{"formula": "GdY3Ga4O12", "sg": "Pm", "xc": "SevenNet-0 (machine-learned potential)", "G_VRH [GPa]": 71.15, "Hill Young's modulus EH [GPa]": 187.4, "polycrystalline Poisson's ratio ν (Hill average)": 0.317, "polycrystalline longitudinal elastic wave velocity vl [km/s]": 6.397, "polycrystalline shear wave velocity [km/s]": 3.314, "elastic-constant Debye temperature TD [K]": 489.7}
{"formula": "InSbSe2", "sg": "P4/mmm", "xc": "HSE", "computed band gap [eV]": 0.00}
{"formula": "antimony tritelluride", "sg": "R-3m", "case": "(10-10)-plane biaxial strain: -1.5%", "xc": "r2SCAN+D3(BJ)", "V/N [Å³ per atom]": 31.2}
{"formula": "YCuS2", "sg": "C2/m", "xc": "GGA-PBEsol", "B0 [GPa]": 72}
{"formula": "fergusonite lanthanum niobate", "sg": "C2/c", "case": "sheared by +1.5% between the [100] and [010] axes", "measured": "unstrained LaNbO4 (monoclinic fergusonite, C2/c): band gap 4.35 eV (powder, UV-vis diffuse reflectance)", "xc": "r²SCAN", "computed band gap [eV]": 4.32}
{"formula": "Cs4Ca4AsPSb2", "sg": "Aem2", "case": "external pressure of 4.5 GPa", "xc": "r²SCAN", "V/N [Å³ per atom]": 34.2}
{"formula": "Zn4SSe2Te", "sg": "P-4m2", "xc": "MACE-MPA-0+D3(BJ) (machine-learned potential)", "lowest zone-centre optic mode frequency (negative when imaginary) [cm⁻¹]": 39.66}
{"formula": "ZnWO4", "sg": "I41/a", "xc": "revPBE0", "computed band gap [eV]": 4.42}
{"formula": "Cs2Rb2TeSe", "sg": "C2/c", "case": "Imm2 ordering", "xc": "HSE", "remark": "doubtful: it includes the strain energy of another functional's geometry", "total energy with respect to the Imma-ordered phase [meV atom⁻¹]": -0.004}
{"formula": "CoNiPd2", "sg": "P-6m2", "xc": "LDA", "net spin moment [μB/atom]": 0.81}
{"formula": "Ni3Au2AgIn2", "sg": "Amm2", "xc": "PET-OMat-S (machine-learned potential)", "V/N [Å³ per atom]": 16.0}
{"formula": "MnCo2Fe8", "sg": "C2/m", "xc": "r²SCAN", "N(E) within ~0.4 eV of EF [states/eV per atom]": 0.667, "spin polarization around the Fermi energy [%]": -6.39, "highest spin moment of any atom [Bohr magnetons]": 2.659}